First-principles data

strontianite (SrCO₃) (space group Pnma, no. 62) was studied in r2SCAN, where its bulk modulus equals 65 GPa. When it is measured, the bulk modulus is 59 GPa (strontianite (aragonite type), single crystal, 298 K, adiabatic, aggregate from single-crystal stiffnesses, Brillouin spectroscopy).
Within PET-OMAD, Reuss's bound at 300 K, on a structure that the potential relaxed and DFT didn't, InVO₄-III is found to have a bulk modulus of 76 GPa. Measurements on it find a bulk modulus of 69 GPa (powder, synchrotron X-ray diffraction in a diamond-anvil cell).
Within vdW-DF-cx, potassium lead chloride (KPb₂Cl₅) (space group P2₁/c, no. 14) (remark: it relaxed far from the starting structure) is found to have a bulk modulus of 26 GPa.
rock-salt EuO was studied in HSE06+D3, where its bulk modulus equals 101 GPa. When it is measured, the bulk modulus is 110 GPa.
reedmergnerite (NaSi₃BO₈) was studied in LAK, where its bulk modulus equals 83 GPa. Experimentally, NaSi3BO8 (P-1) has a bulk modulus of 69.8 GPa (triclinic feldspar, B ordered in T1o, single crystal, 300 K, high-pressure single-crystal X-ray diffraction).
alpha-BiB₃O₆ (space group C2, no. 5) was studied in revPBE+D3, Reuss's bound, as under hydrostatic pressure, where its bulk modulus equals 22 GPa. Measurements on it find a bulk modulus of 38 GPa (high-pressure powder XRD).
Within PBE0, barium ruthenium oxide (Ba₄Ru₃O₁₀) (space group Cmce, no. 64) is found to have a bulk modulus of 108 GPa. In experiments on Ba4Ru3O10 (Cmce), the bulk modulus is 113.3 GPa (X-ray diffraction to 5.4 GPa).
D03 Fe₃Al was studied in MS2, where its bulk modulus equals 179 GPa. In the lab, it shows a bulk modulus of 147 GPa (sound velocities).
Within PBEsol, Reuss's bound, as under hydrostatic pressure, huntite-type GdFe₃(BO₃)₄ is found to have a bulk modulus of 161 GPa.
Ge was studied in vdW-DF-cx, where its bulk modulus equals 67 GPa. When it is measured, the bulk modulus is 77 GPa (diamond structure, single crystal).
Ca2N (space group R-3m) was studied in SCAN, Reuss's bound, as under hydrostatic pressure, where its bulk modulus equals 34 GPa. Experiment gives it a bulk modulus of 48.9 GPa (powder, synchrotron XRD in a diamond anvil cell without pressure medium).
Within rev-vdW-DF2, pyrite FeS₂ (space group Pa3̄, no. 205) is found to have a bulk modulus of 163 GPa. Experiment gives FeS2 (Pa-3) a bulk modulus of 143 GPa (pyrite, 298 K, DAC XRD compression).